compound & space group & system & theory & remark & volume [Å³ per atom] & experiment \\
\hline
W₃AlC₂ & P6₃/mmc & ε_biax = +1.5% in the (0001) plane & DFT (LDA) & - & 12.3 & - \\
ordered Ga₀.₅Al₀.₅P₀.₃₇₅As₀.₆₂₅ & Pm & +0.8% [010] uniaxial strain & PET-OMat-S (machine-learned potential) & - & 22.7 & - \\
KNbO₃ & Pm3̄m & - & DFT-PBEsol & - & 12.7 & KNbO3 (P4mm): volume 12.98 Å³/atom (diffraction) \\
SnSi₂CGe₂ & Cm & - & DFT (LDA) & - & 18.0 & - \\
TiC & P6₃mc & - & MACE-MPA-0 (machine-learned potential) & - & 12.0 & TiC (Fm-3m): volume 10.13 Å³/atom (diffraction) \\
CuPt-ordered In₀.₅Ga₀.₅Sb & R3m & - & DFT (LDA) & - & 30.8 & - \\
CuPt-ordered InAs₀.₅Sb₀.₅ & R3m & - & DFT-PBE & - & 33.0 & - \\
VMoSi & P6̄2m & 3 GPa & PET-MAD-S 1.6 (machine-learned potential) & - & 13.8 & - \\
LiF & - & - & DFT-PBE & - & 8.5 & volume 8.17 Å³/atom (diffraction) \\
GeInSbSe4 & I-4m2 & - & DFT-PBEsol & - & 24.8 & - \\
Fe₉CoPd₂ & P4/mmm & ε_biax = +1.5% in the (001) plane & DFT-PBEsol & - & 12.0 & - \\
W₂MoSi₆ & C222 & - & PET-MAD-S 1.6 (machine-learned potential) & - & 13.3 & - \\
Li₂O & Pn3̄m & - & optB88-vdW & - & 12.4 & Li2O (Fm-3m): volume 8.26 Å³/atom (diffraction) \\
La₂MnCoSi₂ & P4̄m2 & +2.4% [110] uniaxial strain & MACE-MPA-0 (machine-learned potential) & - & 20.7 & - \\
Ba2Ni3F10 & C2/m & - & PBE+U & - & 13.8 & volume 13.36 Å³/atom (diffraction) \\
ordered Rb₀.₅Li₀.₅TaO₃ & P4/mmm & - & DFT-r2SCAN & - & 12.7 & - \\
Pt₃PdGeSi₃ & Pm & 16 GPa & DFT-PBEsol & - & 14.1 & - \\
WZ GaAs & - & ε_biax = +3% in the (0001) plane & PBEsol+D3 & - & 23.7 & unstrained GaAs (F-43m): volume 22.59 Å³/atom (diffraction) \\
Bi₂TiCrO₈ & I4̄ & - & DFT-PBE & doubtful & 13.2 & - \\
InScN2 & P3m1 & - & DFT-PBEsol & - & 14.8 & - \\
HfNb2Si6 & C222 & - & DFT-PBEsol & - & 14.9 & - \\
SiWO₅ & I4mm & 10 GPa & PET-OMat-S (machine-learned potential) & - & 14.3 & - \\
TiTaRu₂ & P4/mmm & - & DFT-PBEsol & - & 14.8 & - \\
MnPS₃ & C2/m & - & rev-vdW-DF2 & - & 19.9 & - \\